First-principles data

Al2Ti7HfN6 in P3m1 by r2SCAN0 (remark: doubtful) -> calculated maximum bandgap in the neighbourhood of the Fermi energy 0.480 eV, calculated energy of the lowest unoccupied state relative to the highest occupied state 0.480 eV
ordered Cd0.4Zn0.6O in Imm2 by GW (G0W0@r2SCAN) -> calculated maximum bandgap in the neighbourhood of the Fermi energy 1.064 eV, calculated energy of the lowest unoccupied state relative to the highest occupied state 1.064 eV [observed: Cd0.4Zn0.6O (alloy, wurtzite, P63mc): optical gap 2.95 eV (direct, electrodeposited polycrystalline film, optical transmission)]
kyanite (Al2SiO5) by B3PW91 -> calculated maximum bandgap in the neighbourhood of the Fermi energy 8.012 eV, calculated energy of the lowest unoccupied state relative to the highest occupied state 8.012 eV [observed: band gap 9.4 eV (kyanite, 300 K, normal-incidence specular reflectance)]
CuSiO3 in Pmma by HSE06+D3(BJ) (remark: not the ground state; doubtful) -> calculated maximum bandgap in the neighbourhood of the Fermi energy 3.865 eV [observed: CuSiO3 (dehydrated dioptase, R-3): band gap 3.52 eV (powder, 300 K, UV-VIS reflectance)]
SrLi2SiO4 in I-42m, neutral Sr vacancy, 32 atoms/cell by DFT-r2SCAN -> calculated maximum bandgap in the neighbourhood of the Fermi energy 5.779 eV, calculated energy of the lowest unoccupied state relative to the highest occupied state 0.000 eV
Ni2SiO4 in Fd-3m, Re substituting for Si, 1 in 8 by DFT-HSE06 (remark: doubtful: the cells may be in different spin or electronic states, so their differences needn't come from the stated change) -> calculated maximum bandgap in the neighbourhood of the Fermi energy 1.750 eV, calculated energy of the lowest unoccupied state relative to the highest occupied state 0.891 eV
BeZn3Se4 in P-43m, Te substituting for Se, 1 in 16 by DFT-r2SCAN -> calculated maximum bandgap in the neighbourhood of the Fermi energy 2.360 eV, calculated energy of the lowest unoccupied state relative to the highest occupied state 2.360 eV
chalcopyrite AlAgS2, substitutional Mo on the Ag site, site fraction 1/8 by HISS -> calculated maximum bandgap in the neighbourhood of the Fermi energy 1.512 eV, calculated energy of the lowest unoccupied state relative to the highest occupied state 1.512 eV, net magnetic moment of the simulation cell (spin only) 5 Bohr magnetons, maximum site-projected spin moment 3.485 Bohr magnetons [observed: undoped AlAgS2 (I-42d): band gap 3.13 eV (single crystal, room-temperature gap)]
HgCd2S2Se in Imm2, substitutional As on the Se site, site fraction 1/5 by DFT-HSE06 -> calculated maximum bandgap in the neighbourhood of the Fermi energy 0.479 eV, calculated energy of the lowest unoccupied state relative to the highest occupied state 0.431 eV, net magnetic moment of the simulation cell (spin only) 0.999 Bohr magnetons, maximum site-projected spin moment 0.227 Bohr magnetons
paratellurite (TeO2), substitutional Na on the Te site, x_Na = 12.5% by r2SCAN+SOC (remark: doubtful: a missing or small moment may come from starting with too little spin, or none) -> calculated maximum bandgap in the neighbourhood of the Fermi energy 0.742 eV, calculated energy of the lowest unoccupied state relative to the highest occupied state 0.000 eV [observed: undoped TeO2 (α, P41212): optical gap 3.75 eV]
GaY3S6 in Cmc21, substitutional Sn on the Ga site, site fraction 1/4 by DFT-HSE06 -> calculated maximum bandgap in the neighbourhood of the Fermi energy 1.420 eV, calculated energy of the lowest unoccupied state relative to the highest occupied state 0.816 eV, net magnetic moment of the simulation cell (spin only) 1 Bohr magnetons, maximum site-projected spin moment 0.218 Bohr magnetons [observed: undoped GaY3S6 (Cmc21): band gap 2.88 eV (powder, optical absorption edge)]
HfS2 in Fd-3m by DFT-HSE06 -> calculated maximum bandgap in the neighbourhood of the Fermi energy 1.413 eV, calculated energy of the lowest unoccupied state relative to the highest occupied state 1.413 eV [observed: HfS2 (1T octahedral layered, P-3m1): band gap 1.96 eV]
Ga6InP7 in R3m by B1WC -> calculated maximum bandgap in the neighbourhood of the Fermi energy 2.108 eV, calculated energy of the lowest unoccupied state relative to the highest occupied state 2.108 eV
cuprite Cu2O, substitutional Sn on the Cu site, site fraction 1/16 by DFT-r2SCAN -> calculated maximum bandgap in the neighbourhood of the Fermi energy 0.584 eV, calculated energy of the lowest unoccupied state relative to the highest occupied state 0.000 eV [observed: undoped Cu2O (Pn-3m): band gap 2.1 eV (298 K)]
double perovskite TaAlSr2O6 in Fm-3m, substitutional Pt on the Al site, site fraction 1/4 by DFT-PBEsol -> calculated maximum bandgap in the neighbourhood of the Fermi energy 1.844 eV, calculated energy of the lowest unoccupied state relative to the highest occupied state 0.000 eV
AlBNP in P3m1, substitutional Si on the B site, site fraction 1/9 by DFT-r2SCAN -> calculated maximum bandgap in the neighbourhood of the Fermi energy 1.514 eV, calculated energy of the lowest unoccupied state relative to the highest occupied state 0.000 eV